Simulation summary

diffusion Monte Carlo on cohesion (with LDA's fixed nodes) gives Se2S (space group C2) a cohesive energy by diffusion Monte Carlo of 2.54 eV per atom.
r²SCAN gives the (211) surface of Ta12W12Os5Au3 (space group Im-3) a surface energy of 3.09 J/m².
r2SCANh gives Na₃FeAs₂ (space group Ibam) a theoretical least direct gap of 1.46 eV, a density of 3.29 g/cm³ and an energy above competing phases of 4 meV/atom.
r²SCAN gives CaMnN₂ (space group Fdd2) a magnetic moment of 0.75 μB per atom.
r2SCAN+U predicts that Ge₃MoO₆ (space group R-3) has a volume of 14.1 Å³ per atom.
r²SCAN gives Zr₅B₃ (space group R-3m) a density of 5.70 g/cm³, an energy above competing phases of 207 meV/atom, a cohesive energy of 6.27 eV/atom and a states at Fermi level of 0.75 per eV per atom.
r²SCAN gives TiV8 (space group I4/mmm) a volume of 14.2 Å³ per atom.
In the lab, Bi2O3 (P-421c) shows a volume of 16.91 Å³/atom (diffraction). r²SCAN gives bismuth oxide (space group P2₁2₁2₁) a volume of 15.8 Å³ per atom.
r²SCAN predicts that InTi4N5 (space group P2/m) has a formation energy of -1.53 eV per atom.
r2SCAN+rVV10 gives GeNb₂O₇ (space group C2/c) a volume of 10.9 Å³ per atom.
r2SCAN+U predicts that SrCeMnCrO₆ (space group P2₁) has a shear modulus of 76 GPa and a Young's modulus of 196 GPa.
r²SCAN gives the hexagonal nickel(II) telluride (10-11) surface (NSP calculation) a surface energy of 0.25 J/m².
r2SCAN+rVV10 predicts that TiSb₂O₇ (space group P2₁/c) (NSP calculation) has a formation energy of -2.05 eV per atom.
r2SCAN+U gives TlRuO4 (space group P-1) a theoretical band gap of 0.65 eV.
r²SCAN gives Ba₂SnO₃ (space group P-3) a magnetic moment of 0.00 μB per atom.
HSE predicts that Y2CuFeO5 (space group Pmn21) has a formation energy of -2.65 eV per atom.